At the LDA+U level, ZnNi2O4 in I41/a shows a near-Fermi-level density of states (DOS, window half-width ≈ 0.4 eV) of 0.388 states/eV per atom, a spin polarization around the Fermi energy of 99.98 % and a max. atomic spin moment ms of 1.298 Bohr magnetons.

According to DFT (PBE), Sn2Si4CGe5 in Cm (P = 2 GPa) has a near-Fermi-level density of states (DOS, window half-width ≈ 0.4 eV) of 0.133 states/eV per atom.

According to DFT (PBE), RbYCr2O6 in P4/mmm (no spin) has a near-Fermi-level density of states (DOS, window half-width ≈ 0.4 eV) of 0.637 states/eV per atom and a total energy with respect to the ferromagnetically initialized calculation of 340.1 meV per Cr atom.

At the GFN1-xTB (tight binding) level, Si7C3Ge4 in Imm2 shows a near-Fermi-level density of states (DOS, window half-width ≈ 0.4 eV) of 0.066 states/eV per atom.

At the PBE+D3(BJ) level, Ag2ZnIn2S5 in P3m1 (+4.5% equibiaxial strain in (0001)) shows a near-Fermi-level density of states (DOS, window half-width ≈ 0.4 eV) of 0.363 states/eV per atom, a strain energy of 18.11 meV/atom and a half-trace of the in-plane stress tensor (compression negative) of 2.498 GPa.

At the DFT (PBEsol) level, WIr3O8 in R-3 (-1.2% equibiaxial strain in (0001)) shows a near-Fermi-level density of states (DOS, window half-width ≈ 0.4 eV) of 0.328 states/eV per atom, a strain energy of 4.658 meV/atom and a half-trace of the in-plane stress tensor (compression negative) of -6.399 GPa.

According to rVV10, siderite (FeCO3) in R-3c (spins ferromagnetic) has a near-Fermi-level density of states (DOS, window half-width ≈ 0.4 eV) of 0.577 states/eV per atom, a spin polarization around the Fermi energy of -99.76 % and a max. atomic spin moment ms of 3.364 Bohr magnetons. Experimentally, FeCO3 (calcite type, R-3c) has an ordered moment of 5 μB (for Fe, neutron diffraction).

According to DFT (PBE), CuIn2Al3O8 in Cm (-0.8% biaxial strain in the (001) plane) (remark: doubtful) has a near-Fermi-level density of states (DOS, window half-width ≈ 0.4 eV) of 0.111 states/eV per atom.

According to GFN1-xTB (tight binding), NbW2MoSe8 in Pmm2 (under uniaxial strain of -3% in the [001] direction) has a near-Fermi-level density of states (DOS, window half-width ≈ 0.4 eV) of 0.311 states/eV per atom, a strain energy of 7.710 meV/atom and a uniaxial tensile stress (negative in compression) of -4.485 GPa.

According to DFT (PBEsol), HfZrN2 in C2/m (C2/m site ordering) has a near-Fermi-level density of states (DOS, window half-width ≈ 0.4 eV) of 0.307 states/eV per atom and an E − E(C2 ordering) of -0.171 meV/atom.

According to GFN1-xTB (tight binding), TaWMo2Se8 in Pmm2 (+1% equibiaxial strain in (010)) has a near-Fermi-level density of states (DOS, window half-width ≈ 0.4 eV) of 0.303 states/eV per atom, a strain energy of 2.064 meV/atom and a half-trace of the in-plane stress tensor (compression negative) of 1.687 GPa.

At the r2SCAN meta-GGA level, RuV4TaO12 in Cmmm (remark: doubtful) shows a near-Fermi-level density of states (DOS, window half-width ≈ 0.4 eV) of 0.296 states/eV per atom, a spin polarization around the Fermi energy of 96.62 % and a max. atomic spin moment ms of 1.221 Bohr magnetons.

At the revTPSS level, CuAl2-type CrSb2 in I4/mcm (spins ferromagnetic) shows a near-Fermi-level density of states (DOS, window half-width ≈ 0.4 eV) of 0.662 states/eV per atom, a spin polarization around the Fermi energy of 20.90 % and a max. atomic spin moment ms of 2.348 Bohr magnetons. Experimentally, CrSb2 (orthorhombic marcasite, Pnnm) has an ordered moment of 1.9 μB (for Cr, neutron diffraction).

At the GFN1-xTB (tight binding) level, MgTi2O4 spinel in Fd-3m (P = 5 GPa) shows a near-Fermi-level density of states (DOS, window half-width ≈ 0.4 eV) of 0.898 states/eV per atom.

According to DFT-LDA, AlB5N5P in P3m1 has a near-Fermi-level density of states (DOS, window half-width ≈ 0.4 eV) of 0.270 states/eV per atom.

At the RPBE level, Zr2Ti2Pt3Si5 in C2 shows a near-Fermi-level density of states (DOS, window half-width ≈ 0.4 eV) of 0.620 states/eV per atom.

According to DFT (PBE), GeFeH2 in Cmmm has a near-Fermi-level density of states (DOS, window half-width ≈ 0.4 eV) of 0.539 states/eV per atom and a max. atomic spin moment ms of 1.882 Bohr magnetons.

At the r2SCAN meta-GGA level, β-Fe2PO5 (under uniaxial strain of +0.5% in the [110] direction) shows a near-Fermi-level density of states (DOS, window half-width ≈ 0.4 eV) of 0.138 states/eV per atom, a max. atomic spin moment ms of 3.901 Bohr magnetons, a strain energy of 0.153 meV/atom and a uniaxial tensile stress (negative in compression) of 1.010 GPa. In experiments on unstrained Fe2PO5 (Pnma), the ordered moment is 4.22 μB (for Fe, the larger of two iron sites, at 12.1 K).

According to PBE+D3(BJ), W3VS6Se2 in P3m1 has a near-Fermi-level density of states (DOS, window half-width ≈ 0.4 eV) of 0.176 states/eV per atom, a spin polarization around the Fermi energy of -25.02 % and a max. atomic spin moment ms of 0.708 Bohr magnetons.

At the DFT (PBE) level, TaW2MoS8 in P3m1 (remark: doubtful) shows a near-Fermi-level density of states (DOS, window half-width ≈ 0.4 eV) of 0.172 states/eV per atom.

According to r2SCAN meta-GGA, YNi4B in P6/mmm (+3.6% biaxial strain in the (10-10) plane, other dimensions held) has a near-Fermi-level density of states (DOS, window half-width ≈ 0.4 eV) of 0.616 states/eV per atom, a strain energy of 36.28 meV/atom and a half-trace of the in-plane stress tensor (compression negative) of 12.11 GPa.

At the DFT (PBEsol) level, Tl2Ba2CuO6 in I4/mmm (remark: doubtful) shows a near-Fermi-level density of states (DOS, window half-width ≈ 0.4 eV) of 0.118 states/eV per atom.

According to DFT (PBEsol), HgSb in Pbca has a near-Fermi-level density of states (DOS, window half-width ≈ 0.4 eV) of 0.152 states/eV per atom.

At the DFT (PBEsol) level, ZrTi4Nb3N8 in R3m shows a near-Fermi-level density of states (DOS, window half-width ≈ 0.4 eV) of 0.408 states/eV per atom.

At the DFT (PBE) level, GeScInTe4 in Cccm (remark: doubtful: the average over energy may be far from the value at the Fermi level itself, and can even change the other way) shows a near-Fermi-level density of states (DOS, window half-width ≈ 0.4 eV) of 0.473 states/eV per atom.

At the rVV10 level, FePtNi6 in Cmcm (-0.75% equibiaxial strain in (010)) shows a near-Fermi-level density of states (DOS, window half-width ≈ 0.4 eV) of 1.181 states/eV per atom, a spin polarization around the Fermi energy of -49.53 % and a max. atomic spin moment ms of 2.821 Bohr magnetons.

At the DFT (PBEsol) level, Zr4GeSb7 in Pm (-1.6% equibiaxial strain in (001)) shows a near-Fermi-level density of states (DOS, window half-width ≈ 0.4 eV) of 0.286 states/eV per atom, a strain energy of 7.605 meV/atom and a half-trace of the in-plane stress tensor (compression negative) of -3.293 GPa.

At the DFT (PBE) level, TiIr2NbO8 in Cmmm shows a near-Fermi-level density of states (DOS, window half-width ≈ 0.4 eV) of 0.348 states/eV per atom.

According to r2SCAN+rVV10, Mo3Si3C5 in Cm has a near-Fermi-level density of states (DOS, window half-width ≈ 0.4 eV) of 0.296 states/eV per atom.

At the vdW-DF-C09 level, Hf3C2N in C2/m (+2.25% biaxial strain in the (010) plane) shows a near-Fermi-level density of states (DOS, window half-width ≈ 0.4 eV) of 0.203 states/eV per atom.

According to DFT (PBE), RuCoNi2Ge4 in Pm has a near-Fermi-level density of states (DOS, window half-width ≈ 0.4 eV) of 0.426 states/eV per atom.

According to DFT (PBE), TaVSi4 in P2 (+1% biaxial strain in the (100) plane) has a near-Fermi-level density of states (DOS, window half-width ≈ 0.4 eV) of 0.387 states/eV per atom.